Simulation summary

With GGA-PBEsol, we obtain for 4H-SiC [P63mc] (-3% biaxial strain in the (0001) plane) a static ε$_{r}$ of 10. Measurements on unstrained SiC (4H, P63mc) find a static permittivity of 9.7 (300 K).
Calculations on Ba$_{2}$ZrTiO$_{6}$ [P4mm] (+1.5% biaxial strain parallel to (001)) with GGA-PBEsol yield a static ε$_{r}$ of 148.
With GGA-PBE, we obtain for 2H-AlP a static ε$_{r}$ of 10. In experiments on AlP (F-43m), the static permittivity is 9.8 (compilation).
With GGA-PBEsol, we obtain for BaTiO$_{3}$ [Amm2] (-2.4% biaxial strain parallel to (001)) a static ε$_{r}$ of 46. When unstrained BaTiO3 (orthorhombic, Amm2) is measured, the static permittivity is 800 (213 to 268 K, approximate, below 1e8 Hz).
Calculations on Al5P3As2 [I-4m2] (-2.25% biaxial strain in the (110) plane) with r²SCAN yield a static ε$_{r}$ of 10.
With r²SCAN, we obtain for SnSi$_{7}$C$_{8}$ [Pm] (sheared by +4.5% between the [010] and [001] axes) a static ε$_{r}$ of 10.
With GGA-PBE, we obtain for zinc-blende ZnTe (-3% biaxial strain parallel to (110)) (remark: doubtful) a static ε$_{r}$ of 12. Experimentally, unstrained ZnTe (cubic, F-43m) has a static permittivity of 10.4 (300 K).
With LDA, we obtain for Cs$_{2}$AgYF$_{6}$ [Fm$\bar{3}$m] (at the lattice parameters of Cs$_{2}$NaYF$_{6}$) a static ε$_{r}$ of 13.
Calculations on Ga$_{3}$AlP$_{2}$As$_{2}$ [Cm] with r2SCAN+D4 yield a static ε$_{r}$ of 12.
With r²SCAN, we obtain for SnSiO4 [Cmmm] (-2% biaxial strain in the (001) plane) a static ε$_{r}$ of 13.
Calculations on rutile-type ZrO$_{2}$ (-2.25% biaxial strain parallel to (001)) with GGA-PBEsol yield a static ε$_{r}$ of 35. When unstrained ZrO2 (phase not stated) is measured, the static permittivity is 25.
With GGA-PBE, we obtain for LuF3 [P-3m1] (remark: doubtful) a static ε$_{r}$ of 11. Experimentally, LuF3 (Pnma) has a static permittivity of 16.11 (along c, 295 K, polarized infrared reflectance).